Relaxed structures from a DFT study of BAs (F-43m) with Ge on 1.56% of the B sites (5.7×10²⁰ cm⁻³); periodic array of neutral dopants, at the undoped r2SCAN lattice

They can include metastable forms, forms that only their symmetry keeps from distorting, and reference structures, such as a clean host or a free molecule. Many lattices were held, and may come from another functional.

A doped cell (64 As, 63 B and 1 Ge atoms), relaxed in r2SCAN on the undoped crystal's lattice:
128
Lattice="0 9.5689 9.5689 9.5689 0 9.5689 9.5689 9.5689 0" pbc="T T T"
Ge 0 0 0
As 3.609 3.609 1.197
As 5.96 5.96 1.197
As 1.336 1.336 1.336
As 8.233 8.233 1.336
As 3.609 1.197 3.609
As 1.197 3.609 3.609
As 5.981 3.588 3.588
As 3.588 5.981 3.588
As 8.372 5.96 3.609
As 5.96 8.372 3.609
As 10.765 8.373 3.597
As 8.373 10.765 3.597
B 4.784 4.784 4.784
B 7.177 7.177 4.789
B 11.963 7.175 4.787
B 9.569 9.569 4.791
B 7.175 11.963 4.787
B 11.961 11.961 4.789
As 5.96 1.197 5.96
As 3.588 3.588 5.981
As 8.372 3.609 5.96
As 1.197 5.96 5.96
As 5.981 5.981 5.981
As 10.766 5.982 5.982
As 3.609 8.372 5.96
As 8.373 8.373 5.984
As 13.155 8.372 5.982
As 5.982 10.766 5.982
As 10.765 10.765 5.984
As 8.372 13.155 5.982
B 7.177 4.789 7.177
B 11.963 4.787 7.175
B 4.789 7.177 7.177
B 9.57 7.178 7.178
B 14.351 7.175 7.175
B 7.178 9.57 7.178
B 11.96 9.568 7.178
B 4.787 11.963 7.175
B 9.568 11.96 7.178
B 14.348 11.961 7.177
B 11.961 14.348 7.177
B 7.175 14.351 7.175
As 8.233 1.336 8.233
As 1.336 8.233 8.233
As 5.96 3.609 8.372
As 10.765 3.597 8.373
As 3.609 5.96 8.372
As 8.373 5.984 8.373
As 13.155 5.982 8.372
As 5.984 8.373 8.373
As 10.765 8.373 8.373
As 15.54 8.373 8.373
As 3.597 10.765 8.373
As 8.373 10.765 8.373
As 13.154 10.765 8.373
As 5.982 13.155 8.372
As 10.765 13.154 8.373
As 8.373 15.54 8.373
B 9.569 4.791 9.569
B 7.178 7.178 9.57
B 11.96 7.178 9.568
B 4.791 9.569 9.569
B 9.569 9.569 9.569
B 14.347 9.569 9.569
B 7.178 11.96 9.568
B 11.96 11.96 9.57
B 16.707 12 9.575
B 9.569 14.347 9.569
B 14.353 14.353 9.575
B 12 16.707 9.575
As 8.373 3.597 10.765
As 5.982 5.982 10.766
As 10.765 5.984 10.765
As 3.597 8.373 10.765
As 8.373 8.373 10.765
As 13.154 8.373 10.765
As 5.984 10.765 10.765
As 10.765 10.765 10.765
As 15.54 10.765 10.765
As 8.373 13.154 10.765
As 13.156 13.156 10.766
As 10.765 15.54 10.765
B 7.175 4.787 11.963
B 11.961 4.789 11.961
B 4.787 7.175 11.963
B 9.568 7.178 11.96
B 14.348 7.177 11.961
B 7.178 9.568 11.96
B 11.96 9.57 11.96
B 16.707 9.575 12
B 4.789 11.961 11.961
B 9.57 11.96 11.96
B 14.351 11.963 11.963
B 19.132 12 12
B 7.177 14.348 11.961
B 11.963 14.351 11.963
B 9.575 16.707 12
B 12 19.132 12
As 8.372 5.982 13.155
As 5.982 8.372 13.155
As 10.765 8.373 13.154
As 8.373 10.765 13.154
As 13.156 10.766 13.156
As 10.766 13.156 13.156
As 15.549 13.158 13.158
As 13.158 15.549 13.158
B 11.961 7.177 14.348
B 9.569 9.569 14.347
B 7.177 11.961 14.348
B 7.175 7.175 14.351
B 14.353 9.575 14.353
B 11.963 11.963 14.351
B 9.575 14.353 14.353
B 14.353 14.353 14.353
B 19.132 14.353 14.353
B 14.353 19.132 14.353
As 8.373 8.373 15.54
As 10.765 10.765 15.54
As 13.158 13.158 15.549
As 15.549 15.549 15.549
B 12 9.575 16.707
B 9.575 12 16.707
B 19.132 16.707 16.707
B 16.707 19.132 16.707
B 12 12 19.132
B 14.353 14.353 19.132
B 16.707 16.707 19.132
